First-principles data

According to HSE12s, O$_{\mathrm{i}}^{0}$ in Ga$_{4}$ZnMg$_{3}$ (space group P$\bar{1}$, No. 2) (32 atoms per supercell) has a DOS near E$_{F}$ (about ±0.4 eV) of 0.289 states/eV per atom. According to HSE06, ZnPt$_{3}$Ca$_{2}$Si$_{4}$ (space group P$\bar{4}$m2, No. 115) has a DOS near E$_{F}$ (about ±0.4 eV) of 0.311 states/eV per atom. At the r2SCAN level, rhombohedral FeCuO$_{2}$ shows a DOS near E$_{F}$ (about ±0.4 eV) of 0.246 states/eV per atom, a spin polarization near the Fermi level of 3.04 % and a maximum local spin moment of 4.102 μB. Measurements on it find an ordered moment of 4.4 μB (for Fe, by neutron diffraction). At the r2SCAN+SOC level, Ga$_{\mathrm{Si}}$ in Re$_{7}$U$_{4}$Si$_{6}$ (space group Im$\bar{3}$m, No. 229) (1-in-12 replacement) shows a DOS near E$_{F}$ (about ±0.4 eV) of 0.827 states/eV per atom.